CuS (P63mc) by PET-OMat-S (machine-learned potential) => V/N 17.6 A^3/atom [experiment: CuS (P63/mmc): volume 16.96 Å³/atom (295 K, diffraction)]
NiMo2 (No. 225) by PBE => V/N 15.8 A^3/atom
Co4InTl (No. 187), under 2 GPa by LDA => magnetic moment 0.61 μB/atom
anti-CdI2-type Ag2O by PBEsol => lowest optical phonon frequency at Γ (imaginary shown as negative) 129.2 cm^-1
LiLa2FeO6 (No. 148), (0001) biaxial strain, ε = -1.2% by PBEsol (remark: doubtful) => directional harmonic mean hole mass ⟨1/mh*⟩⁻¹ 1.326 m0
Ba2HfNbO6 (No. 123) by PBEsol => length of lattice vector a 4.117 angstrom, unit-cell parameter c 8.246 angstrom, ρ 7.629 g/cm3, avg. NN distance rNN 2.219 angstrom, shortest Nb–neighbor distance in the first coordination shell 2.033 angstrom, longest Nb bond length in the first coordination shell 2.058 angstrom
ordered In0.25Ga0.75Te (No. 156) by optB88-vdW (remark: doubtful: it includes the strain energy of another functional's geometry) => formation enthalpy -0.34 eV/atom
Sb2Te3 (No. 166) by LDA => Voigt–Reuss–Hill shear modulus 27.92 GPa, modulus of elasticity (Hill average) 69.92 GPa, stiffness matrix element C11 89.47 GPa, stiffness matrix element C12 24.20 GPa, stiffness matrix element C13 34.32 GPa, stiffness matrix element C33 61.76 GPa [experiment: shear modulus 18 GPa (polycrystal, 300 K, resonant ultrasound), Young's modulus 45 GPa (polycrystal, 300 K, resonant ultrasound)]
In2PAs (Cm) by PBEsol => ⟨dNN⟩ (In site, 4-fold coordination) 2.591 angstrom
Sr3Ti2SnO9 (P4/mmm), -1.2% uniaxial strain along [100] by PBE => computed bandgap energy 1.84 eV
YAlO3 (No. 167) by WC => computed bandgap energy 4.99 eV
VMoS2Se2 (No. 156), (0001) biaxial strain, ε = +0.75% by PBE+D3(BJ) (remark: doubtful: the average over energy may be far from the value at the Fermi level itself, and can even change the other way) => density of states within about 0.2 eV of the Fermi energy 0.289 states/eV per atom
La2SSe2 (No. 187), (10-10) biaxial strain, ε = -1.5% by PBE+D4 => V/N 33.9 A^3/atom
Zr2AgC (No. 194), +1% equibiaxial strain in (0001), other strain components zero by PBEsol => density of states within about 0.2 eV of the Fermi energy 0.859 states/eV per atom, strain energy Es 3.225 meV/atom, direction-averaged in-plane stress σip (positive for tension) 3.033 GPa
TaVO5 (No. 6), under 12 GPa by LDA (remark: doubtful) => avg. NN distance rNN 1.789 angstrom
ZrSiO4 (No. 216), under 1.5 GPa by B3LYP => computed minimum direct energy gap 6.683 eV
RuPt (No. 166), (0001) biaxial strain, ε = +1% by PBEsol => V/N 14.3 A^3/atom
Cs6FeGe2O8 (P-1) by PBE+U => magnetic moment 0.23 μB/atom
TiS2 (No. 164), (0001) biaxial strain, ε = +1% by GFN1-xTB (tight binding) (remark: doubtful: it relaxed to a cell whose proportions differ from the given one's by over 8%) => density of states within about 0.2 eV of the Fermi energy 0.398 states/eV per atom, mean Fermi velocity ⟨vF⟩ 0.988 10⁵ m/s, strain energy Es 1.514 meV/atom, direction-averaged in-plane stress σip (positive for tension) 1.219 GPa
Cd2MnO4 (No. 69), under 5 GPa by MACE-MPA-0 (machine-learned potential) => V/N 11.6 A^3/atom
Ta6AlSiC4 (No. 187) by PET-OMat-S (machine-learned potential) => bulk modulus 232 GPa
YbMg2SbBi (No. 156), uniaxially strained by -2.25% along [0001] by SCAN (remark: 4f levels left out) => computed minimum direct energy gap 1.025 eV
Hg2Zn2STe3 (No. 6) by Stillinger-Weber (force field) => bulk modulus 57 GPa
ordered In0.5Ga1.5O3 (No. 146), uniaxially strained by +1.5% along [0001] by PBEsol => V/N 10.5 A^3/atom
Mg3CdHgSSe4 (No. 6), (001) biaxial strain, ε = +2.4% by PBE => computed minimum direct energy gap 0.759 eV
ordered CdS0.5Te0.5 (No. 115), (110) biaxial strain, ε = +1.5% by GW (G₀W₀@PBE) => computed minimum direct energy gap 1.000 eV
Cd3Mg3S5Se (No. 25) by SevenNet-0 (machine-learned potential) => formation enthalpy -0.92 eV/atom
MgCd2Se3 (No. 186) by PBEsol => V/N 27.6 A^3/atom
Mg3B2Se6 (No. 58) by MACE-MPA-0 (machine-learned potential) => formation enthalpy -0.70 eV/atom
Na3ScF6 (No. 225), constrained to the Na3AlF6 lattice by r²SCAN => avg. NN distance rNN 2.110 angstrom, ⟨dNN⟩ (Sc site, 6-fold coordination) 1.938 angstrom
In3Ga2P2As3 (R3m), at 3 GPa by GFN1-xTB (tight binding) => V/N 24.2 A^3/atom
TaSn4S10 (No. 164), uniaxially strained by +1.6% along [1-100] by LDA => computed bandgap energy 0.00 eV